Simulation summary

LaSi3 (Pmmn, #59) by PBEsol → formation enthalpy -0.37 eV/atom
PbIn4Ge3Te4 (Cm, #8) by HSE06 (remark: doubtful: it includes the strain energy of another functional's geometry) → formation enthalpy -0.24 eV/atom
ordered Rb1.5K0.5Se (P-4m2, #115) by HSE06 → formation enthalpy -1.17 eV/atom
HgCd2Mg2Se5 (Imm2, #44) by PBEsol → formation enthalpy -0.75 eV/atom
SnGeMo2O8 (Imm2, #44) by r²SCAN (remark: not the ground state) → formation enthalpy -1.89 eV/atom
ordered YAs0.25Sb0.75 (Cmmm, #65) by LAK (remark: doubtful: it includes the strain energy of another functional's geometry) → formation enthalpy -1.28 eV/atom
AlNi4Pt2Ge5 (I4/mmm, #139) by PET-OMat-S (machine-learned potential) → formation enthalpy -0.16 eV/atom
InLa2Ca (P4/mmm, #123) by r²SCAN → formation enthalpy -0.28 eV/atom
ZnSc3 (I4/mmm, #139) by r²SCAN → formation enthalpy -0.06 eV/atom
GaIn3As2P2 (Pmm2, #25) by PBEsol → formation enthalpy -0.23 eV/atom
La4N3 (I4/mmm, #139) by r2SCAN+SOC → formation enthalpy -1.30 eV/atom
CuMn2Si (P4/mmm, #123) by PET-OMat-S (machine-learned potential) → formation enthalpy -0.16 eV/atom
Li2CsTeCl (I4mm, #107) by LDA → formation enthalpy -1.46 eV/atom
HfZrS3Se (P3m1, #156) by RPA@r2SCAN → formation enthalpy -1.74 eV/atom
MgAg2GeS4 (P-42m) by PBEsol → formation enthalpy -0.52 eV/atom
InPd3 (Pm-3m, #221) by HSE06 (remark: doubtful: it includes the strain energy of another functional's geometry) → formation enthalpy -0.61 eV/atom [experimental value: InPd3 (I4/mmm): formation enthalpy = -212.6 kJ/mol (powder, 320 K, liquid-tin solution calorimetry)]
Nb6CuAg3 (Amm2) by PET-OMat-S (machine-learned potential) → formation enthalpy 0.11 eV/atom
Cu3RhTi4 (P4mm, #99) by HSE06 → formation enthalpy -0.28 eV/atom
Cu2YLaGe2 (P-3m1, #164) by vdW-DF2 → formation enthalpy -0.64 eV/atom
Re2GaC (P63/mmc) by rSCAN (remark: doubtful: it includes the strain energy of another functional's geometry) → formation enthalpy 0.29 eV/atom
Heusler AlRu2Nb by r2SCAN+rVV10 → formation enthalpy -0.75 eV/atom
SnPb2MgS4 (P2/m, #10) by LDA → formation enthalpy -0.76 eV/atom
InHf4LiC2 (P-6m2, #187) by SevenNet-0 (machine-learned potential) → formation enthalpy -0.61 eV/atom
SnMgPAs (Cc, #9) by HSE06 → formation enthalpy -0.39 eV/atom
AgTi6Ge (P-6m2, #187) by r²SCAN → formation enthalpy -0.18 eV/atom
ScFe2MoN (P4/mmm, #123) by optB88-vdW (remark: doubtful: it includes the strain energy of another functional's geometry) → formation enthalpy -0.29 eV/atom
Si2Se3S (C2) by PET-OMAD-S (machine-learned potential) → formation enthalpy -0.47 eV/atom
CuAu-ordered Ga0.5Al0.5N (P-4m2, #115) by SCAN (remark: doubtful: it includes the strain energy of another functional's geometry) → formation enthalpy -1.09 eV/atom
Cd2Sn4SeTe5 (P3m1, #156) by PBEsol → formation enthalpy -0.30 eV/atom
Mg2Si2PSbAs2 (C2, #5) by r²SCAN → formation enthalpy -0.36 eV/atom
Al4CuMo (R-3m, #166) by HSE06 (remark: doubtful: it includes the strain energy of another functional's geometry) → formation enthalpy 0.10 eV/atom
InLaMg2Si (I4mm, #107) by r²SCAN → formation enthalpy -0.45 eV/atom